Calculated properties

Crystal, Space group, System, experimental value, Method, Remark, Ionization energy [eV]
rutile titanium dioxide(100) surface, -, 11.5 Å thick film, "TiO2 (P42/mnm): ionisation energy 7.57 eV (single crystal, (001) face, UPS work function plus XPS valence-band edge)", HSEsol, -, 8.7
Mg2CdZn2Te5, Imm2, "(010) surface, 8.9 Å film", -, DFT-r2SCAN, -, 5.7
MoAsF, R3m, "2D sheet, 2-layer", -, HSE03, doubtful, 6.2
Cr2O2BrCl, -, 2D sheet, -, HSEsol, -, 7.2
Sn2TeSe, -, 2D sheet, -, DFT-PBE, -, 3.8
BiScSb2Se2Te4, -, sheet, -, DFT (LDA), doubtful, 5.7
1T-PtSSe, -, "2D sheet, layer count 1", -, PBE+D3(BJ), doubtful, 5.6
GeBiSbTe4, R3m, "2D sheet, layer count 1", -, optB88-vdW, -, 5.3
WMoS4, Cm, "2D sheet, layer count 1", -, DFT (LDA), -, 6.0
Al5P4As, I-4, "(100) surface, 17.6 Å film", -, revPBE, -, 5.1
WMo2S6, Cm, "2D sheet, 2-layer", -, DFT-r2SCAN, doubtful, 5.6
silica(010) surface, Pna21, 10.7 Å thick film, SiO2 (amorphous): ionisation energy 9.4 eV, PW91, -, 8.1
alpha-quartz GeO2, P3221, "(0001) surface, 9.6 Å film", -, DFT-PBE, -, 8.3
alpha-V2O5, Pmmn, "(010) surface, 17.3 Å film", -, DFT-PBE, -, 6.6
Bi3SbTe6, Cm, "2D sheet, layer count 1", -, HSEsol, -, 5.7
magnesium antimonate(100) surface, P42/mnm, 7.0 Å thick film, -, DFT-PBEsol, -, 8.2
ferroelectric lithium niobate(11-20) surface, R3c, 7.8 Å thick film, -, HSE06@PBE, -, 8.4
Hf2Zr3S10, C2/m, "sheet, 1 layer", -, PBE+D3(BJ), -, 6.4
3R-molybdenum diselenide, -, "2D sheet, 3-layer", -, PBE+D3(BJ), doubtful, 4.9
In2PBr, Pmn21, "2D sheet, layer count 1", -, PBEsol+D3, -, 5.3
HgGeSe2(100) surface, Pmn21, 7.8 Å thick film, -, PW91, -, 5.4
HZO(010) surface, P21/m, 5.4 Å thick film, -, DFT-PBE, -, 6.5
PbCdSeTe(11-20) surface, R3m, 4.3 Å thick film, -, DFT (LDA), -, 5.3
fluorite cadmium fluoride(111) surface, -, 9.5 Å thick film, "CdF2 (Fm-3m): ionisation energy 11.7 eV (photoemission threshold, UPS)", PBEsol+D3(BJ), -, 8.3